Simulation summary

Crystal  Space group  Case  Method  Remark  Result  lab value
orthorhombic lithium gallium oxide LiGaO<sub>2</sub>(010) surface  Pna2<sub>1</sub>  9.6 Å thick film  DFT (PBEsol)  -  calculated E<sub>g</sub> (direct) 2.828 eV  bulk LiGaO2 (orthorhombic, Pna21): band gap = 5.6 eV
monoclinic ordered Cd<sub>0.5</sub>Zn<sub>0.5</sub>Se<sub>0.75</sub>Te<sub>0.25</sub>  Cm  -  DFT (PBEsol)  doubtful: the gap is so narrow that the bands may be inverted  harmonic average of the effective mass of holes over crystal directions 0.159 m_0  -
rhombohedral lead fluoride PbF<sub>2</sub>  R-3m  Se-on-F substitution, doped at 1 in 16, biaxially strained by -3% in the (111) plane  SevenNet-0 (machine-learned potential)  -  ΔE<sub>sub</sub> 4.42 eV  -
Al<sub>2</sub>CuO<sub>4</sub> spinel  -  -  MACE-MPA-0 (machine-learned potential)  -  atomic volume 9.7 Å^3/atom  volume = 9.33 Å³/atom (diffraction)
rhombohedral ordered Cs<sub>0.5</sub>Rb<sub>0.5</sub>H  R-3m  -  MACE-MPA-0 (machine-learned potential)  -  atomic volume 29.4 Å^3/atom  -
wurtzite GaN  P63mc  As substituting for N, 1 in 18  HSE06@PBE  -  calculated largest energy gap near the Fermi level 2.336 eV; calculated energy gap between occupied and unoccupied states 2.336 eV  undoped GaN (P63mc): band gap = 3.44 eV (direct)
RbKTc2O8  I-4  -  SevenNet-l3i5 (machine-learned potential)  -  atomic volume 19.3 Å^3/atom  -
Nowotny–Juza ZnLiP  -  -  HSE06 hybrid DFT  -  calculated electronic band gap 1.88 eV  band gap = 2.04 eV (optical measurement at room temperature)
NbSb2  C2/m  (010) surface, 5.4 Å film  DFT (PBEsol)  -  average DOS within approximately ±0.2 eV of the Fermi level 0.733 states/eV per atom  -
Mg2SSe  R3m  neutral S vacancy (site 2 of 2), 32-atom cell, from the pure elements  DFT (PBEsol)  doubtful: it includes the strain energy of another functional's geometry  defect formation enthalpy ΔH<sub>f</sub> 4.32 eV  -
Mo2CoS4  C2/m  -  PET-OMat-S (machine-learned potential)  -  ΔE<sub>f</sub> -0.62 eV/atom  -
monoclinic CuAl<sub>3</sub> intermetallic  C2/m  -  DFT (PBEsol)  -  atomic volume 14.8 Å^3/atom  -
wurtzite AlN(10-10) surface  P6<sub>3</sub>mc  13.5 Å thick film  RPBE  -  ionization potential 5.51 eV  AlN (P63mc): ionisation energy = 9.5 eV (air-exposed epitaxial film, unchanged after sputter and anneal, synchrotron ARUPS)
beta-InSe  -  S-on-Se substitution, 1 out of 16  PBE+D3(BJ)  -  ΔE<sub>sub</sub> -0.22 eV  -
trigonal calcium cadmium phosphide CaCd<sub>2</sub>P<sub>2</sub>  P-3m1  Se-on-P substitution, 1 out of 12  DFT-LDA  -  calculated largest energy gap near the Fermi level 0.593 eV; calculated energy gap between occupied and unoccupied states 0.000 eV  undoped CaCd2P2 (P-3m1): band gap = 1.58 eV (powder, photoluminescence)
L12 Ni<sub>3</sub>Mn  -  Cr-on-Mn substitution, 1 out of 8  DFT (PBEsol)  -  average DOS within approximately ±0.4 eV of the Fermi level 1.095 states/eV per atom; spin polarisation of the electronic states near the Fermi level 14.02 %; total magnetic moment per cell 34.66 μB; highest spin magnetic moment among all atomic sites 3.254 μB  -
delta-SnAu  -  -  DFT (PBEsol)  doubtful  average DOS within approximately ±0.4 eV of the Fermi level 0.318 states/eV per atom  -
Ni2Cu2Al3  C2/m  (001) surface, 17.6 Å film  DFT-LDA  -  average DOS within approximately ±0.2 eV of the Fermi level 0.390 states/eV per atom  -
orthorhombic MnCoPd<sub>2</sub> intermetallic  Pmmm  (110) face, 6.7 Å thick film  r2SCAN meta-GGA  -  magnetic moment per atom 1.74 Bohr magnetons per atom  -
RbVF3  Pm-3m  Sn substituting for V, 1 in 8  DFT (PBEsol)  -  total magnetic moment per cell 3 μB; highest spin magnetic moment among all atomic sites 2.529 μB  -
CuSn3O4  Pmm2  -  r2SCAN meta-GGA  -  average DOS within approximately ±0.4 eV of the Fermi level 0.212 states/eV per atom  -
triclinic ordered Sb<sub>2</sub>S<sub>0.5</sub>Se<sub>1.5</sub>Te  P1  -  PBE0@PBE  -  calculated largest energy gap near the Fermi level 1.080 eV; calculated energy gap between occupied and unoccupied states 1.080 eV  -
orthorhombic ordered LiLaIn<sub>5.5</sub>Ga<sub>0.5</sub>  Fmm2  -  DFT (PBEsol)  -  atomic volume 23.7 Å^3/atom  -
GeP  -  sheet  PBE+D3  -  electron affinity 4.17 eV  -